Computed values

crystal	symmetry	case	method	remark	result	experiment
BaAgSi3	I4mm	-	r²SCAN	-	phonon-limited basal-plane resistivity at 300 K 15.87 μΩ·cm; 300 K lattice-scattering resistivity along c 91.44 μΩ·cm; λep 0.434; electronic mean free path at T = 300 K 9.410 nm	-
SnGeSi4	P3m1	-	PBEsol	without LO-TO splitting	top zone-centre optical mode 472 cm^-1	-
In3N2As	P3m1	-	PBEsol	without LO-TO splitting	top zone-centre optical mode 523 cm^-1	-
FeSn2	I4/mcm	-	PBEsol+SOC	not the ground state	theoretical Eg 0.00 eV	-
Zr2InGa	P4/mmm	-	PET-OMat-S (machine-learned potential)	-	average volume per atom 20.5 Å³/atom	-
Pt6CdAg3	Pm	+2.25% biaxial strain in the (010) plane	PET-OMAD-S (machine-learned potential)	-	average volume per atom 16.1 Å³/atom	-
La2AgCu	Fm-3m	-	BEEF-vdW	without LO-TO splitting	top zone-centre optical mode 99 cm^-1	-
TaWMo2S8	P3m1	-	GFN1-xTB (tight binding)	doubtful: it relaxed to a cell whose proportions differ from the given one's by over 8%	lowest optical-branch frequency at the BZ center (negative for an imaginary mode) 13.80 cm^-1	-
Al2Ga3Sb2As3	Cm	-	r²SCAN	doubtful	mean electronic dielectric constant ε∞ 11.31; n∞ (orientational average) 3.364	-
YAl2	P6/mmm	-2% biaxial strain in the (0001) plane	HSE06	-	lowest optical-branch frequency at the BZ center (negative for an imaginary mode) 154.1 cm^-1	-
VS2	R-3m	-	rVV10	-	magnetic moment 0.18 μ_B/atom	-
c-BAs	-	+2% (110) biaxial strain	r²SCAN	-	lowest optical-branch frequency at the BZ center (negative for an imaginary mode) 661.5 cm^-1; mean phonon thermal conductivity κph at a temperature of 300 K 1230 W m-1 K-1; mean κ_lat of the monoisotopic crystal at T = 300 K 1436 W m-1 K-1	unstrained BAs (zincblende, F-43m): thermal conductivity 1180 W/(m K) (single crystal, 298 K, isotopically pure 11B, highest of many spots, time-domain thermoreflectance)
MoAlB4	P6/mmm	-	AM05	-	density of states within about 0.2 eV of the Fermi energy 0.377 states/eV per atom	-
Sc2YAl3N6	P3m1	-	PET-MAD-S 1.6 (machine-learned potential)	without LO-TO splitting	top zone-centre optical mode 752 cm^-1	-
TiRhAg2Al8	P422	-	optB88-vdW	-	theoretical Eg 0.00 eV	-
Al3In5	Amm2	-	HSE06	-	formation energy 0.17 eV per atom	-
TlAsS2	R3m	-	HSE06	-	mass per unit volume 6.106 g/cc; nearest-neighbor distance averaged over all atoms 2.669 Å; lattice parameter a 3.741 Å; length of lattice vector c 23.11 Å; mean S-site bond distance (CN = 3) 2.584 Å	TlAsS2 (lorandite, P21/c): density 5.53 g/cm³ (calculated from cell, X-ray)
Li2MnSnSe4	I-4	+1.5% (001) biaxial strain	PBEsol+DMFT	-	largest paramagnetic-state d-shell local moment at long times 4.810 μ_B; maximum short-time (τ = 0) d-shell moment 4.830 μ_B	-
In2BNP2	Cm	-	rVV10	-	theoretical Eg 0.00 eV	-
In4GaP3As2	R3m	uniaxial strain ε = +1.5% along [11-20]	MACE-MPA-0 (machine-learned potential)	-	lowest optical-branch frequency at the BZ center (negative for an imaginary mode) 33.64 cm^-1	-
Sr2Co2OSe2F2	I4/mmm	pressurized to 12 GPa	PBEsol	-	average volume per atom 13.5 Å³/atom	-
MnPtCu2	I4/mmm	+4.5% uniaxial strain along [110], other dimensions held	HSE06	-	theoretical Eg 0.00 eV	-
LuPO4	P4/nbm	-	PBEsol	-	average volume per atom 10.3 Å³/atom	LuPO4 (I41/amd): volume 11.45 Å³/atom (diffraction)
NbRuCu	P63/mmc	-	PBEsol	without LO-TO splitting	top zone-centre optical mode 266 cm^-1	-